DFT results

1. Zr2TiN3 in P-3m1, F substituting for N (next to 3 Ti and 3 Zr), 8.33% F: DFT (PBEsol) lattice constant a 3.166 Å, lattice constant c 7.690 Å, mean distance from the doped site to its 6 nearest neighbours 2.369 Å, change in volume per atom 1.421 %
2. laitakarite (Bi4Se3) in R-3m, No. 166: PBE+D3(BJ) lattice constant a 4.275 Å, lattice constant c 39.34 Å; vs measured: a = 4.27, c = 39.97 Å (laitakarite type)
3. Ti2RuAl in P4/mmm: DFT (PBEsol) lattice constant a 3.112 Å, lattice constant c 6.144 Å, density 6.247 g/cm³, mean distance to the nearest neighbour 2.659 Å, shortest distance between two atoms 2.633 Å
4. Ge2Sc2Te5 in P-3m1: rev-vdW-DF2 lattice constant a 4.169 Å, lattice constant c 17.06 Å
5. vanadium aluminum oxide VAlO3 in R-3, No. 148: DFT (PBEsol) lattice constant a 4.841 Å, lattice constant c 13.63 Å, density 4.536 g/cm³, mean distance to the nearest neighbour 1.881 Å, mean distance from Al to its 6 nearest neighbours 1.916 Å
6. AsGaInN in R3m, No. 160: DFT (PBE) lattice constant a 3.808 Å, lattice constant c 18.76 Å
7. NbW2MoSi8 in Cmmm, Ga substituting for Si (next to 3 Nb, 5 Si and 2 W), 12.5% Ga: r2SCAN meta-GGA lattice constant a 4.575 Å, lattice constant b 7.979 Å, lattice constant c 9.155 Å, mean distance from the doped site to its 10 nearest neighbours 2.668 Å, change in volume per atom 1.756 %
8. PtNiSi2 in Pmn21: DFT-LDA lattice constant a 3.474 Å, lattice constant b 5.322 Å, lattice constant c 5.741 Å, density 9.698 g/cm³, mean distance to the nearest neighbour 2.332 Å, shortest distance between two atoms 2.330 Å
9. sodium lutetium sulfide NaLuS2 in R-3m, No. 166, potassium incorporated on the sodium sublattice, 1/7 substitution: r2SCAN meta-GGA lattice constant a 3.899 Å, lattice constant c 20.18 Å, mean distance from the doped site to its 6 nearest neighbours 2.988 Å, change in volume per atom 2.525 %
10. Bi2O2Se in I4/mmm, No. 139, titanium incorporated on the bismuth sublattice, 1/10 substitution: DFT (PBE) lattice constant a 3.906 Å, lattice constant c 12.31 Å, mean distance from the doped site to its 4 nearest neighbours 1.976 Å, change in volume per atom -1.798 %
11. B-O5Ta2: r2SCAN meta-GGA lattice constant a 12.85 Å, lattice constant b 4.873 Å, lattice constant c 5.542 Å, density 8.714 g/cm³, mean distance to the nearest neighbour 1.896 Å, β of the conventional cell 103.8 °; vs measured: a = 12.785, b = 4.854, c = 5.528 Å (X-ray powder diffraction, on the paper's own axes); O5Ta2 (phase not stated): density = 8.02 g/cm³
12. titanium tungsten carbide TiWC2 in R-3m, No. 166, chlorine incorporated on the carbon sublattice, 1/26 substitution: r2SCAN meta-GGA lattice constant a 3.085 Å, lattice constant c 15.24 Å, mean distance from the doped site to its 6 nearest neighbours 2.481 Å, change in volume per atom 2.697 %